A 2D sheet of monoclinic Sn4Se5S3 in Cm (3 layers) was studied in r2SCAN+D3(BJ), where its energy of cleavage equals 0.3 J/m². Ni8GeSi7 in Pm was studied in PET-OMat-S (machine-learned potential), where its cell volume per atom equals 12 Å^3/atom. Arsenic incorporated on the sulfur sublattice (As_S) (site 3 of 3) in trigonal NbSn2S6 in P-3m1 (1 in 24) was studied in r2SCAN+D3(BJ), where its unit-cell edge length a equals 3.575 Å, its unit cell dimension c equals 17.68 Å, its mean dopant-site bond length (CN = 3) equals 2.594 Å and its relative change in volume per atom equals 0.278 %. Within GGA-PBEsol, Ba2YNbO6 in Fm-3m is found to have a cell volume per atom of 15 Å^3/atom. As measured, it has a volume of 14.99 Å³/atom (diffraction). Within r²SCAN, magnesium incorporated on the nickel sublattice (Mg_Ni) (4-fold site) in tetragonal trinickel tetrasulfide in I4_1/amd (1 in 12) is found to have a unit-cell edge length a of 6.712 Å, a unit cell dimension c of 9.547 Å, a mean dopant-site bond length (CN = 4) of 2.362 Å and a relative change in volume per atom of 3.842 %. Within GGA-PBEsol, the (10-10) surface of Li5Mg in P-62m (13.7 Å film) is found to have a calculated band-gap energy of 0.0 eV. Within MACE-MPA-0 (machine-learned potential), triclinic Cs2Zn2B2As3PO16 in P1 is found to have a transverse elastic wave velocity in the polycrystal of 1.931 km s⁻¹ and a Debye temperature (elastic) of 252.3 K. monoclinic Pt4S3Se3Te2 in Pm was studied in vdW-DF-cx, where its density of states N(E) averaged over approximately E_F ± 0.4 eV equals 0.254 states/eV per atom. the cubic MoAl12 (001) surface in Im-3 (7.5 Å film) was studied in GGA-PBEsol, where its E_surf equals 1.3 J/m². A (001) slab of moganite (silica) (13.7 Å film) was studied in GGA-PBEsol, where its mean distance to the closest neighbouring atom equals 1.594 Å, its film thickness (nucleus to nucleus) equals 12.54 Å and its shortest interatomic distance d_min equals 1.538 Å. The (11-20) surface of MgSnSb2 in R3m (6.9 Å film) was studied in GGA-PBEsol, where its work function φ equals 4.8 eV. the orthorhombic ZrTiN (100) surface in Pmn2_1 (6.4 Å film) was studied in GGA-PBEsol, where its work function φ equals 2.6 eV.